Within GGA-PBEsol, hexagonal lanthanum sesquioxide (La$_2$O$_3$) [P6/mmm] ((0001) plane strained biaxially by +2%) (remark: without LO-TO splitting) is found to have a highest optical phonon frequency at Γ of 553 1/cm. Experimentally, unstrained La2O3 (P-3m1) has a highest zone-centre phonon of 408 cm⁻¹ (single crystal, Raman spectroscopy). PbSiCSn [P3m1] (at 1 GPa) was studied in rev-vdW-DF2 (remark: doubtful), where its density of electronic states g(E) within roughly 0.2 eV on either side of the Fermi level equals 0.312 states/eV per atom. Within GLLB-SC, tetragonal WTeMo$_2$O$_{12}$ [P4] (-2.25% biaxial (100) strain at constant perpendicular cell length) (remark: doubtful) is found to have a hole effective mass (harmonic mean over directions) of 2.156 m_0. Within GGA-PBE, wurtzite cadmium monosulfide [P6$_3$mc] is found to have an elastic tensor component C$_{33}$ of 87.45 GPa, an elastic tensor component C$_{44}$ of 15.18 GPa, a Poisson's ratio from the Hill-averaged bulk and shear moduli of 0.355, a longitudinal acoustic velocity (polycrystalline average) of 4.089 km/s, a S-wave velocity of the polycrystalline material of 1.941 km/s and a θ$_D$ from the mean sound velocity of 219.8 K. As measured, CdS (P63mc) has a C33 of 93.6 GPa, a C44 of 14.58 GPa (wurtzite, single crystal, 300 K, adiabatic), a Poisson's ratio of 0.38 (hexagonal, polycrystal, 293 K), a longitudinal speed of sound of 4500 m/s (hexagonal, point group 6mm, single crystal, extensional mode), a transverse speed of sound of 1.79 km/s and a Debye temperature of 215 K (from elastic constants, low-temperature limit, T = 0). Within MACE-MPA-0 (machine-learned potential), orthorhombic Zr$_4$O$_7$Te [Pmm2] (remark: doubtful: it relaxed to a cell whose proportions differ from the given one's by over 8%) is found to have an average volume per atom of 15.6 A^3/atom. Within GGA-PBEsol, cubic KEuHfMoO$_6$ [F$\bar{4}$3m] is found to have a total magnetic moment per atom of 0.68 μ_B/atom. Within EAM (force field), orthorhombic TaWMo [Fmm2] (uniaxial strain ε = -3% along [100]) is found to have an energy relative to the unstrained structure of 12.83 meV atom⁻¹ and a uniaxial stress σ (positive in tension) of -8.293 GPa. Within GGA-PBE, zeta′-Au$_5$Sn (remark: doubtful: it includes the strain energy of another functional's geometry) is found to have an E$_f$ of -0.02 eV atom⁻¹. In the lab, it shows a formation enthalpy of -34.8 kJ/mol (ζ′, hcp). tetragonal Mg$_4$Bi$_2$Se [P4/mmm] was studied in LDA (VWN), where its density of electronic states g(E) within roughly 0.2 eV on either side of the Fermi level equals 0.373 states/eV per atom. A15 trichromium silicide (-3.6% biaxial (111) strain at constant perpendicular cell length) was studied in GGA-PBE, where its density of electronic states g(E) within roughly 0.2 eV on either side of the Fermi level equals 0.652 states/eV per atom, its energy relative to the unstrained structure equals 63.47 meV atom⁻¹ and its ⟨σ$_∥$⟩ (tension positive) equals -25.61 GPa. HfTiS4 [P2/m] (+2.25% shear strain between [010] and [001]) was studied in PBE+D3(BJ) (remark: without LO-TO splitting), where its highest optical phonon frequency at Γ equals 348 1/cm. HgAs2O6 [P-31m] (+2.25% biaxial strain in the (0001) plane, other dimensions held) was studied in PET-OMat-S (machine-learned potential), where its frequency of the lowest Γ-point optical mode (negative values denote imaginary frequencies) equals 82.97 1/cm.